Computed values

Mg2Sc3GaO8 [#166] was studied in r²SCAN, where its heat of formation equals -3.28 eV per atom. C3H12AlN [#160] (lattice parameters set to C3H12GaN values) was studied in HSE06+D3(BJ), where its calculated energy gap equals 6.61 eV. rutile SnO2 [P42/mnm] (-2.25% biaxial strain in the (100) plane) was studied in MACE-MPA-0 (machine-learned potential), where its average volume per atom equals 12.3 Å³/atom. Experiment gives unstrained SnO2 (P42/mnm) a volume of 11.92 Å³/atom (diffraction). Within r²SCAN, La4WSe2S [Fmmm] is found to have a heat of formation of -1.34 eV per atom. ZrTiCu [#65] was studied in PET-OMat-S (machine-learned potential), where its lowest ω_opt(Γ) (< 0 if imaginary) equals 68.53 cm⁻¹. Within r²SCAN, caesium hexafluoromanganate(IV) [#164] (+1% (0001) biaxial strain) (remark: doubtful) is found to have a mh* (harmonic average over directions) of 7.310 m₀. Within r²SCAN, Co2NiSn [#123] (remark: doubtful: it relaxed to a cell whose proportions differ from the given one's by over 8%) is found to have a heat of formation of 0.07 eV per atom. barium metaniobate [#51] (+2.4% (001) biaxial strain) was studied in PET-OMat-S (machine-learned potential), where its strain energy per atom equals 14.01 meV per atom and its average of the two in-plane principal stresses (tension taken as positive) equals 6.011 GPa. Within HLE17, H2Ca2O3 [#164] ([11-20] axis strained uniaxially by -0.8%) is found to have a calculated direct band gap of 5.520 eV. Within SevenNet-0 (machine-learned potential), FeSc2Si2 [Immm] is found to have a polycrystalline shear modulus in the Voigt-Reuss-Hill approximation of 45.16 GPa, an isotropic Young's modulus in the Voigt–Reuss–Hill (VRH) scheme of 119.6 GPa, a polycrystalline Poisson's ratio ν (Hill average) of 0.324, a longitudinal acoustic velocity (polycrystalline average) of 6.499 km s⁻¹, a polycrystalline transverse sound velocity of 3.315 km s⁻¹ and a θD from elastic constants of 436.0 K. Within v2-sregTM, SnPt2S3Se3 [P3m1] is found to have a calculated direct band gap of 1.085 eV. MgTiAg4 [#65] ([100] axis strained by +1.5%, remaining dimensions unchanged) was studied in vdW-DF-cx, where its calculated energy gap equals 0.00 eV. Within GGA-PBEsol, Mg3Co4Ga [P4/mmm] (on the lattice of Mg3Rh4Ga) is found to have an elastic stiffness constant C13 of 53.31 GPa, an elastic stiffness constant C33 of 87.55 GPa, an elastic stiffness constant C44 of 72.13 GPa, a largest atomic spin magnetic moment of 0.890 μB, a polycrystalline Poisson's ratio ν (Hill average) of 0.239 and a longitudinal acoustic velocity (polycrystalline average) of 4.823 km s⁻¹. LuFeZn4 [F-43m] was studied in HSE, where its calculated energy gap equals 0.00 eV. Mg2Ga2S5 [#164] (+1% (0001) biaxial strain) was studied in rev-vdW-DF2, where its average volume per atom equals 20.5 Å³/atom. Within PET-MAD-S 1.6+D3(BJ) (machine-learned potential), InSeS [C2/m] is found to have a lowest ω_opt(Γ) (< 0 if imaginary) of 52.17 cm⁻¹.